Computed values

Ru₂CoAl₃ intermetallic (Cmmm, orthorhombic) by r2SCAN -> mean atomic volume 12.7 A^3/atom
lanthanum bismuth aluminum oxide La₂BiAlO₆ (R3̄, rhombohedral) by PBE -> average electronic part of the relative permittivity 5.309, zero-frequency electronic refractive index (directional average) 2.304
rock-salt NTi(001), 10.6 Å thick layer by WC -> E_vac − EF 2.96 eV [measured: NTi (Fm-3m): work function 3.74 eV (approximate value)]
zirconium fluoride ZrF₂, two-dimensional (2D) nanosheet by PBEsol -> calculated energy gap 1.58 eV
SrBiO2Br (Cmcm), (100) surface, 8.8 Å film by PBE -> average nearest-neighbor distance 2.438 Å, film thickness (nucleus to nucleus) 8.660 Å, closest atom–atom distance 2.090 Å
lanthanum nickel silicide LaNi₂Si (R3̄m, rhombohedral), (112̄0) slab, 4.0 Å thick layer by PBEsol -> average nearest-neighbor distance 2.406 Å, film thickness (nucleus to nucleus) 1.978 Å, closest atom–atom distance 2.240 Å
yttrium scandium indium nitride Y₂ScInN₄ (I4/mmm, tetragonal), (100) slab, 9.5 Å thick layer by PBE -> ionisation energy 3.43 eV
theta-Al₂O₃(110) (C2/m, monoclinic), 5.7 Å thick layer by LDA -> electron affinity χ 3.72 eV [measured: Al2O3 (amorphous): electron affinity 3 eV]
tantalum vanadium carbide TaVC₂ (P4/mmm, tetragonal) by PBE -> D(E) averaged from about 0.2 eV below to about 0.2 eV above EF 0.492 states/eV per atom, average Fermi velocity 5.308 10⁵ m/s
OS₂Sb₂ (P4/nmm, tetragonal) by MACE-MPA-0+D3(BJ) (machine-learned potential) -> mean atomic volume 19.7 A^3/atom [measured: OS2Sb2 (P-1): volume 21.36 Å³/atom (diffraction)]
BaO₆SnSrTi (F4̄3m, cubic), La-for-Ba substitution, 1 out of 4 by LDA -> unit-cell edge length a 7.935 Å, mean dopant–neighbour distance over the 12 closest atoms 2.727 Å, relative change in volume per atom -0.448 %
rock-salt PbSe(001), 12.4 Å thick layer by optB88-vdW -> surface energy per unit area 0.33 J m⁻²
barium strontium titanium oxide BaSrTi₂O₆ (I4mm, tetragonal) by BLYP -> mean atomic volume 13.5 A^3/atom
GeSi₁₄Sn (Cm, monoclinic) by GFN1-xTB (tight binding) -> longitudinal sound velocity vl (polycrystalline) 7.186 km s⁻¹, transverse acoustic velocity vT in polycrystalline form 3.980 km s⁻¹, ΘD (elastic) 466.8 K
magnesium zinc oxide Mg₃Zn₅O₈ (Pm, monoclinic), N-for-O substitution (site 2 of 8), 1 out of 16 by PBE+D3(BJ) -> calculated maximum bandgap in the neighbourhood of the Fermi energy 1.347 eV, calculated energy of the lowest unoccupied state relative to the highest occupied state 0.000 eV
Ge3SiO8 (R-3), Al substituting for Ge, 1 in 6 by SevenNet-l3i5 (machine-learned potential) -> energy of substitution -2.44 eV
As₃Ga₂In₃Sb₂ (Cm, monoclinic), neutral As on the In site (next to 1 As and 3 Sb), pure-element reservoirs, 30-atom supercell by r2SCAN -> E_form 1.38 eV
AlGeKO₄ (P6₃, hexagonal) by revPBE+D3(BJ) -> mean atomic volume 15.4 A^3/atom
S₃SeSnTi (P3m1, trigonal), neutral Sn self-interstitial, 24-atom supercell by PBE+D3(BJ) (remark: doubtful: the moment doesn't fit the electron count, so bands are partly filled on this k-mesh) -> total spin magnetic moment of the cell 0.868 μ_B, largest atomic spin magnetic moment 0.184 μ_B
orthorhombic SeSn (Pnma, orthorhombic) by PBE (remark: doubtful: it includes the strain energy of another functional's geometry) -> formation energy -0.42 eV/atom [measured: formation enthalpy -21.5 kcal/mol (298 K)]
Ga4Al3As7 (Cm), neutral As vacancy (site 7 of 7), 28-atom cell, from the pure elements by PBE+D3(BJ) (remark: doubtful: it includes the strain energy of another functional's geometry) -> E_form 3.02 eV
beryllium zinc oxide BeZnO₂ (P3m1, trigonal), neutral vacancy on the O sublattice (next to 1 Be), pure-element reservoirs, 36-atom supercell by LDA (remark: doubtful: it includes the strain energy of another functional's geometry) -> E_form 4.09 eV
VNbO4 (Imm2), (100) surface, 8.0 Å film by PBE -> average nearest-neighbor distance 1.854 Å, film thickness (nucleus to nucleus) 6.371 Å, closest atom–atom distance 1.803 Å
Al₃As₂Ga₂P₃(010) (Cm, monoclinic), 7.8 Å thick layer by PBEsol -> surface energy per unit area 0.85 J m⁻²